First-principles data

ordered Hf0.5Zr0.5O2 in I41/a
functional: LAK
remark: doubtful: it includes the strain energy of another functional's geometry
formation energy from the elements: -3.9 eV per atom

Al2B3N4P in Imm2
functional: PBEsol
formation energy from the elements: -0.9 eV per atom

CaLuMn2O6 in Pmc21
functional: PBE+U
maximum spin magnetic moment on a single atom: 3.620 μ_B

NbHfGa6 in C2/m
functional: PBEsol
mass density: 8.895 g/cm3
average distance from each atom to its closest neighbor: 2.688 Å
lattice constant a: 9.636 Å
b lattice parameter: 3.814 Å
cell parameter along the c axis: 7.636 Å
β angle of the conventional unit cell: 113.4 degrees

KTlH4N2 in Pm
functional: LDA
mass density: 4.653 g/cm3
average distance from each atom to its closest neighbor: 1.400 Å
lattice constant a: 5.191 Å
b lattice parameter: 3.508 Å
cell parameter along the c axis: 5.723 Å
β angle of the conventional unit cell: 109.4 degrees

ordered W0.5Mo0.5Se2 in P-6m2, +1.6% (0001) biaxial strain, out-of-plane dimension fixed
functional: vdW-DF
effective mass of electrons: 0.82 m0

HfTaNb2C4 in P-6m2
functional: PBE
density of states N(E) averaged over approximately E_F ± 0.2 eV: 0.311 states/eV per atom

PdNi3Si4 in Pm, +0.75% (001) biaxial strain
functional: r2SCAN
density of states N(E) averaged over approximately E_F ± 0.2 eV: 0.241 states/eV per atom

WMoRh3Al7 in P312
functional: PBEsol
remark: doubtful
density of states N(E) averaged over approximately E_F ± 0.4 eV: 0.647 states/eV per atom

Cu2SnF6 in P-31m
functional: PBEsol
remark: doubtful
density of states N(E) averaged over approximately E_F ± 0.2 eV: 0.772 states/eV per atom

ThTi2O6 in C2/m
functional: LDA
calculated min. direct gap: 3.186 eV

TaSi3C4 in P3m1
functional: PBEsol
cell volume per atom: 11 Å³ per atom

ZrSn3S8 in R-3m, -3% strain along the [0001] axis, no transverse cell relaxation
functional: HSE06@PBE
calculated energy gap: 1.5 eV

CoNi4Cu5 in P-6m2, -0.75% (0001) biaxial strain
functional: PBEsol
remark: doubtful
perpendicular strain ε_⊥ along the (0001) normal: 0.452 %

ordered W0.5Mo0.5N in P-3m1, uniaxially strained by +1.5% along [0001]
functional: PBE
strain averaged over the two transverse directions: -0.368 %

In2SbI in P63mc
functional: PBE+D3(BJ)
remark: doubtful
relative permittivity ε_r (electronic contribution, averaged over directions): 11.83
long-wavelength refractive index n_∞ averaged over polarisation directions: 3.439

Ga2PSb in P-4m2, +1.2% biaxial strain in the (001) plane
functional: PBE
perpendicular strain ε_⊥ along the (001) normal: -0.987 %

CuIn5Se8 in P-42m, -1% (001) biaxial strain
functional: PET-OMAD-S (machine-learned potential)
energy relative to the unstrained structure: 0.753 meV per atom
mean biaxial stress (tension positive): -0.453 GPa

ordered Si0.875Ge0.125 in P-43m, -1.2% (001) biaxial strain
functional: LDA+SOC
calculated min. direct gap: 0.183 eV

ordered ZrNCl0.5Br0.5 in Pmm2, +1.6% (001) biaxial strain, out-of-plane dimension fixed
functional: PBE+D3(BJ)
lowest zone-centre optic mode frequency (negative when imaginary): 56.44 cm⁻¹
relative permittivity ε_r (electronic contribution, averaged over directions): 5.616

niobium gallium carbide MAX phase
functional: PBEsol
lattice constant a: 3.120 Å
cell parameter along the c axis: 13.45 Å
mass density: 7.836 g/cm3
average distance from each atom to its closest neighbor: 2.329 Å
experiment: a = 3.13, c = 13.56 Å (powder), density 7.73 g/cm³ (theoretical density from lattice parameters)

gallium nitride (GaN) in P63/mmc
functional: PBE0@PBE
calculated energy gap: 2.9 eV
experiment: GaN (phase not stated): band gap 3.4 eV (direct, approximate)

VW3Ge2Si6 in Cm
functional: WC
calculated energy gap: 0.0 eV

L21 NbFe2Al, -1.5% (001) biaxial strain
functional: PBE
remark: doubtful: the gap is so narrow that the bands may be crossed or inverted
calculated min. direct gap: 0.128 eV

RuCoNi in P3m1, +3% (0001) biaxial strain, out-of-plane dimension fixed
functional: PBEsol
calculated energy gap: 0.0 eV

Al3PAs2 in P3m1, +0.5% (0001) biaxial strain
functional: GFN1-xTB (tight binding)
energy relative to the unstrained structure: 0.473 meV per atom
mean biaxial stress (tension positive): 0.688 GPa

lithium indium telluride (LiInTe2) in R3m
functional: PBE
formation energy from the elements: -0.6 eV per atom

tetragonal diplatinum silicide
functional: PBEsol
density of states N(E) averaged over approximately E_F ± 0.2 eV: 0.248 states/eV per atom
average v_F: 10.52 10⁵ m/s

CsGeI2Br in Pmmm
functional: PBEsol
cell volume per atom: 38 Å³ per atom

ordered Ga0.5Sc0.5N in P-4m2
functional: PBE
calculated min. direct gap: 2.665 eV

chromium nitride (CrN) in I4/mmm
functional: r2SCAN
remark: doubtful
density of states N(E) averaged over approximately E_F ± 0.4 eV: 0.102 states/eV per atom

ordered CdS0.5Se0.5 in P3m1
functional: PBEsol
formation energy from the elements: -0.6 eV per atom